| Crystal | Symmetry | System | Functional | Remark | Result | experimental value |
|---|---|---|---|---|---|---|
| NbWS$_{2}$Se$_{2}$ | - | substitutional As impurity at the Se site (next to 2 Nb and 1 W) in a sheet, doped with 25% arsenic, biaxially strained in-plane by +1.6% | DFT (PBEsol) | doubtful | work function 5.6 eV | - |
| LaSi$_{2}$NbO$_{8}$ | I$\bar{4}$m2 | - | MACE-MPA-0 (machine-learned potential) | - | incompressibility 162 GPa | - |
| MgCd$_{2}$Zn$_{2}$Te$_{5}$ | Cm | neutral vacant Te site (next to 1 Mg and 3 Zn), 30-atom cell, chemical potentials of the pure elements | r2SCAN+rVV10 | - | formation energy 3.7 eV | - |
| zinc-blende SiGe | F-43m | - | DFT (PBE) | - | Debye temperature from elastic constants 453.8 K | - |
| MnCr$_{2}$S$_{4}$ | I4$_{1}$/amd | - | SCAN | - | highest spin magnetic moment among all atomic sites 4.148 μB | MnCr2S4 (Fd-3m): ordered moment = 4.7 μB (powder, for Mn, 4.2 K, neutron diffraction) |
| Mg$_{3}$CdO$_{4}$ | P4/mmm | substitutional F impurity at the O site (site 2 of 3), biaxial ε$_{∥}$ = -1% on (001), doping level 1/16 | SevenNet-l3i5 (machine-learned potential) | - | substitution energy E$_{sub}$ 0.4 eV | - |
| Hf$_{2}$TiC$_{3}$ | Immm | - | DFT (PBEsol) | - | E$_{form}$ -0.9 eV/atom | - |
| InBP$_{2}$ (11$\bar{2}$0) surface | P3m1 | thickness t = 5.5 Å | DFT (PBE) | - | mean nearest-neighbor separation 2.097 Å; height difference between the highest and lowest nuclei in the film 4.329 Å; shortest interatomic distance 1.907 Å | - |
| cubic K$_{2}$PtBr$_{6}$ (111) surface | Fm$\bar{3}$m | thickness t = 5.8 Å | HSE06@PBE | - | calculated lowest direct bandgap 2.670 eV | - |
| InNbSi$_{2}$ | R3m | - | DFT (PBE) | doubtful: it includes the strain energy of another functional's geometry | E$_{form}$ 0.1 eV/atom | - |
| Pb3SSeTe | P3m1, No. 156 | - | r2SCAN meta-GGA | - | electron band mass 0.16 mₑ | - |
| RhPt | R$\bar{3}$m | - | DFT (PBEsol) | - | average DOS within approximately ±0.2 eV of the Fermi level 1.666 states/eV per atom; mean Fermi speed 4.269 10⁵ m/s | - |
| RhCuAl4 | I422 | (100) surface, 12.0 Å film | revPBE | doubtful: it includes the strain energy of another functional's geometry | surface energy per unit area 1.4 J m⁻² | - |
| WMoSTe$_{3}$ | P3m1 | substitutional Br impurity at the S site, at a (0001) biaxial strain of +2.4% (ordered structure's axes), site fraction 1/4 | rev-vdW-DF2 | - | lattice constant a 3.523 Å; unit-cell edge length c 13.62 Å; average distance from the dopant site to its 3 nearest neighbors 2.681 Å; relative change in mean atomic volume 1.269 % | - |
| Mo4S5Se3 | P3m1 | Bi substituting for Mo (site 1 of 4), 1 in 12 | PET-OMat-S+D3(BJ) (machine-learned potential) | - | substitution energy E$_{sub}$ 5.2 eV | - |
| Zn$_{2}$SeTe | P3m1 | - | PET-OMAD-S (machine-learned potential) | - | volume per atom 25 Å3/atom | - |